Simulation summary

AlNbO4 (Cmmm), -1.5% uniaxial strain along [100] | r²SCAN | calculated band gap 1.91 eV
Li3MoO3F3 (R3), ε_biax = +2% in the (0001) plane, all other strains zero | HSE06 | calculated band gap 5.58 eV
MnHfH6 (R-3m) | HSE06 | calculated band gap 0.00 eV
MgHfN2 (R-3m) | SCAN0 | calculated band gap 3.25 eV
La2Ga2AlAs5 (I-4m2), at the lattice parameters of In2Ga2AlAs5 | PBEsol | calculated band gap 0.00 eV
Ruddlesden-Popper Sr2TiO4 (I4/mmm), +1% isotropic strain within the (110) plane | PBEsol+U | calculated band gap 2.42 eV [experimental value: unstrained Sr2TiO4 (I4/mmm): band gap 3.52 eV (powder, 295 K, diffuse reflectance)]
Ta (Im-3m), +2.25% shear strain between [110] and [001] | HSE12s | calculated band gap 0.00 eV [experimental value: unstrained Ta (Im-3m): band gap 0 eV (a metal, no gap)]
MoBr6 (R-3), 8 GPa | r²SCAN+rVV10 | calculated band gap 0.00 eV
half-Heusler NbRuSb (F-43m), -3.6% biaxial strain in the (001) plane | v2-sregTM | calculated band gap 0.30 eV
SrCuAsF (P4/nmm), [100]–[001] shear strain: +2.25% | HSE06 | calculated band gap 0.00 eV
Au3BiTe4 (C2/m) | HISS | calculated band gap 0.00 eV
Mn2CoAl (F-43m), -1% uniaxial strain along [001] | WC | calculated band gap 0.00 eV
orthorhombic ZnSnN2 (Pna21) | HSE06 | calculated band gap 1.41 eV
BaO3 (Aea2), 10 GPa | r²SCAN | calculated band gap 3.43 eV
KSrI3 (Cmcm), 2 GPa | HSE06 | calculated band gap 4.58 eV
ZrSi2CGe2 (Imm2), -3% biaxial strain in the (100) plane | HISS | calculated band gap 0.00 eV